Simulation summary

HSE06 predicts that Mg3HfTi2Ag6 (space group Cmmm) (on the lattice of Mg3HfTi2Pd6) has a magnetization M of 0.3 Bohr magnetons per atom.
HSE06 predicts that Ti₃CrTe₆ (space group R3̄) (remark: doubtful) has a magnetization M of 0.2 Bohr magnetons per atom.
SCAN gives LiGaMn₂O₆ (space group R3) (FM state) a magnetization M of 0.6 Bohr magnetons per atom.
LDA predicts that Fe2Mn3Pt (space group P-3m1) (-3.6% biaxial strain in the (0001) plane, other dimensions held) has a magnetization M of 1.7 Bohr magnetons per atom.
WC gives Fe₆BSi₂ (space group P6̄2m) ((0001) biaxial strain, ε = +3%) a magnetization M of 1.3 Bohr magnetons per atom.
r²SCAN predicts that Fe₃PtNi₄ (space group C2/m) ((010) biaxial strain, ε = -3%) has a magnetization M of 1.5 Bohr magnetons per atom.
PBEsol predicts that ZnV2O4 (space group I41/amd) (+3% biaxial strain in the (001) plane, other dimensions held) has a magnetization M of 0.0 Bohr magnetons per atom.
PBEsol predicts that Fe₃Ir₂PdNi₆ (space group Pmm2) (+2.4% biaxial (001) strain at constant perpendicular cell length) has a magnetization M of 1.1 Bohr magnetons per atom.
r²SCAN predicts that CaFeIrGe₂ (space group I4̄m2) has a magnetization M of 0.5 Bohr magnetons per atom.
PBEsol predicts that FeNiF₆ (space group R3̄) (at a pressure of 8 GPa) has a magnetization M of 0.7 Bohr magnetons per atom.
PBEsol gives Mn₃Fe₃Co₂Ni₂ (space group P4mm) (-2.25% biaxial (001) strain at constant perpendicular cell length) (remark: doubtful) a magnetization M of 0.6 Bohr magnetons per atom.
WC predicts that Fe₂CoGe (space group F4̄3m) (+2% axial strain in the [001] direction) has a magnetization M of 1.3 Bohr magnetons per atom. In the lab, unstrained Fe2CoGe (F-43m) shows a saturation moment per atom of 1.25 μB (polycrystal, 5 K, SQUID magnetometry at 5 T).